According to r²SCAN, A15 PtNb₃ [Pm3̄n] has a V/N of 17.3 Å³ per atom. Experimentally, it has a volume of 17.16 Å³/atom (diffraction).
At the r²SCAN level, Nb₄TaBa₂O₉ [P4/mmm] shows a V/N of 13.4 Å³ per atom.
According to r²SCAN+U, iron cobaltite (Co₂FeO₄) [Imma] has a V/N of 10.1 Å³ per atom.
At the LDA level, Ru2Si [Pnma] shows a V/N of 12.6 Å³ per atom.
According to r²SCAN, Ti₃B₄ [Immm] has a V/N of 9.7 Å³ per atom.
At the r²SCAN+U+rVV10 level, RbCuO [I4/mmm] shows a V/N of 21.2 Å³ per atom. In experiments on it, the volume is 22.04 Å³/atom (diffraction).
According to r²SCAN, LiCN [Pnma] has a V/N of 17.5 Å³ per atom. When it is measured, the volume is 17.69 Å³/atom (diffraction).
According to GGA-PBEsol, half-Heusler TiFeTe has a V/N of 16.3 Å³ per atom.
At the r²SCAN level, Nb₈Cu₂O₂₁ [C2/m] shows a V/N of 11.0 Å³ per atom. Measurements on Nb8Cu2O21 (C2/m) find a volume of 10.94 Å³/atom (223 K, diffraction).
At the r²SCAN+rVV10 level, AlLa₂Ge₂ [C2/c] shows a V/N of 24.3 Å³ per atom.
According to r²SCAN+rVV10, Y2ScN3 [P-3m1] has a V/N of 13.5 Å³ per atom.
At the r²SCAN+rVV10 level, DyICl₂ [C2/m] shows a V/N of 34.1 Å³ per atom.
At the GGA-PBEsol level, TaZrC₂ [R3̄m] shows a V/N of 11.7 Å³ per atom.
At the r²SCAN level, orthorhombic lithium indium diselenide shows a V/N of 26.4 Å³ per atom.
According to r²SCAN, TaTiCaNaO₆ [Pc] has a V/N of 11.4 Å³ per atom.
At the r²SCAN level, Zr₂Ge [I4/mcm] shows a V/N of 20.0 Å³ per atom.